First-principles data

| Crystal | Space group | Case | Functional | Remark | Result | measured |
|---|---|---|---|---|---|---|
| monoclinic W3Co3SnGeSi2 | Pm | - | PET-OMat-S (machine-learned potential) | - | volume 15 Å³ per atom | - |
| hexagonal TaNbC2 | P-6 | - | DFT (PBEsol) | - | volume 12 Å³ per atom | - |
| rhombohedral Ni3Fe | R-3m | - | DFT (PBEsol) | - | density of states within about 0.2 eV of the Fermi level 1.181 states/eV per atom; mean Fermi velocity 2.781 10⁵ m/s; spin polarisation near the Fermi level -68.09 %; largest spin moment on one atom 2.480 μB | Ni3Fe (phase not stated): ordered moment = 2.97 μB (for Fe, ordered alloy, order about 0.9 assumed, neutron diffraction) |
| LaBiAl2O6 | R32 | - | r2SCAN meta-GGA | - | electron effective mass 0.34 electron masses | - |
| orthorhombic Ba2ScTaO6 | Amm2 | ε_[010] = +0.5%, uniaxial | DFT (PBE) | - | longest distance from O to its first shell of neighbours 2.218 Å; mean transverse strain -0.098 % | - |
| rock-salt ScN | Fm-3m | - | DFT (PBEsol) | without LO-TO splitting | highest zone-center phonon 303 cm⁻¹ | ScN (Fm-3m): highest zone-centre phonon = 340.7 cm⁻¹ (film, spectroscopic ellipsometry) |
| CoAuC4 | R-3m | - | DFT-LDA | doubtful: it includes the strain energy of another functional's geometry | formation energy 2.2 eV per atom | - |
| hexagonal diamond silicon | P6_3/mmc | - | DFT (PBEsol) | - | volume 20 Å³ per atom | Si (Fd-3m): volume = 20.02 Å³/atom (298 K, diffraction) |
| trigonal Mo2S3Se | P3m1 | (0001)-plane biaxial strain: +3%, cell clamped out of plane | DFT (PBEsol) | doubtful: the gap is so narrow that the bands may be inverted | electron effective mass 0.58 electron masses | - |
| orthorhombic NbTaSi2 | Pmmm | - | DFT-LDA | - | density 9.014 g/cm³; mean distance to the nearest neighbour 2.569 Å; lattice constant a 3.506 Å; lattice constant b 3.756 Å; lattice constant c 4.615 Å; mean distance from the Nb site to its 12 nearest neighbours 2.814 Å | - |
| trigonal MgCd2ZnS4 | P3m1 | ε_[1-100] = -1%, uniaxial | HSE06@PBE | - | calculated band gap 2.4 eV | - |
| zircon thorium germanate | - | ε_[100] = -3%, uniaxial | HSE06 hybrid DFT | - | calculated smallest direct gap 5.887 eV | - |
| trigonal Au5Pd3Sn8 | P-3m1 | +0.75% equibiaxial strain in (0001) | r2SCAN meta-GGA | - | lattice constant a 4.250 Å; lattice constant c 22.41 Å; density 10.68 g/cm³; mean distance to the nearest neighbour 2.782 Å; shortest distance from Au to its first shell of neighbours 2.771 Å; longest distance from Au to its first shell of neighbours 2.876 Å | - |
| orthorhombic Ca3PSb | Pmm2 | - | PET-MAD-S 1.6 (machine-learned potential) | - | volume 34 Å³ per atom | - |
| tetragonal KBi2TaO6 | P4mm | - | MACE-MPA-0 (machine-learned potential) | without LO-TO splitting | highest zone-center phonon 638 cm⁻¹ | - |
| hexagonal cobalt disilicide | P6/mmm | - | DFT (PBEsol) | - | formation energy 0.2 eV per atom | CoSi2 (CaF2 type, Fm-3m): formation enthalpy = -23.6 kcal/mol (298 K) |
| tetragonal Sr2TiZrO6 | I4/m | - | rigid-ion Morse (force field) | - | volume 13 Å³ per atom | - |
| α-tungsten | - | - | revPBE | - | volume 16 Å³ per atom | volume = 15.85 Å³/atom (298 K, diffraction) |
| orthorhombic barium indate | - | - | DFT-LDA | doubtful: it includes the strain energy of another functional's geometry | formation energy -2.4 eV per atom | - |
| rhombohedral NiAg | R-3m | - | RPBE | doubtful: it includes the strain energy of another functional's geometry | formation energy 0.3 eV per atom | - |
| Sc2AlN3 | C2/m | -3% uniaxial strain along [100] | PET-MAD-S 1.6+D3(BJ) (machine-learned potential) | - | volume 10 Å³ per atom | - |
| rhombohedral SbAlP2 | R3m | - | DFT (PBE) | without LO-TO splitting | highest zone-center phonon 471 cm⁻¹ | - |
| tetragonal tungsten trisulfide | P4/nmm | - | revPBE | - | calculated band gap 0.0 eV | - |
| tetragonal PtTe | P4_2/mmc | - | r2SCAN meta-GGA | - | volume 27 Å³ per atom | PtTe (P63/mmc): volume = 19.93 Å³/atom (diffraction) |
| monoclinic niobium pentachloride | P2_1/c | - | PBE+D3(BJ) | - | mean electronic relative permittivity 3.321; long-wavelength refractive index (mean over directions) 1.822 | - |
| orthorhombic Sn2GeSiO8 | Cmmm | - | DFT (PBE) | doubtful: it includes the strain energy of another functional's geometry | formation energy -1.6 eV per atom | - |
| cubic aluminum nitride | F-43m | -2% equibiaxial strain in (111) | r2SCAN meta-GGA | - | volume 10 Å³ per atom | unstrained AlN (P63mc): volume = 10.43 Å³/atom (diffraction) |
| orthorhombic HfTaSi2 | Pmmm | - | PET-OMat-S (machine-learned potential) | - | lowest optical phonon at the zone centre (negative if imaginary) -72.44 cm⁻¹ | - |
| cubic MgNi2In | Fm-3m | constrained to the MgAg2In lattice | DFT (PBE) | without LO-TO splitting | highest zone-center phonon 162 cm⁻¹ | - |
| Sc2GeSiO7 | Cm | - | SevenNet-0 (machine-learned potential) | - | bulk modulus 143 GPa | - |
| tetragonal CaCu2Si2 | I4/mmm | at a pressure of 6 GPa | DFT-LDA | - | lattice constant a 3.900 Å; lattice constant c 9.603 Å; density 5.079 g/cm³; mean distance to the nearest neighbour 2.446 Å | CaCu2Si2 (I4/mmm) at ambient pressure: a = 4.04, c = 10 Å |
| trigonal TiTaAlC | P-3m1 | P-3m1 ordered phase, 17% dissimilar pairs | MACE-MPA-0 (machine-learned potential) | - | volume 14 Å³ per atom | - |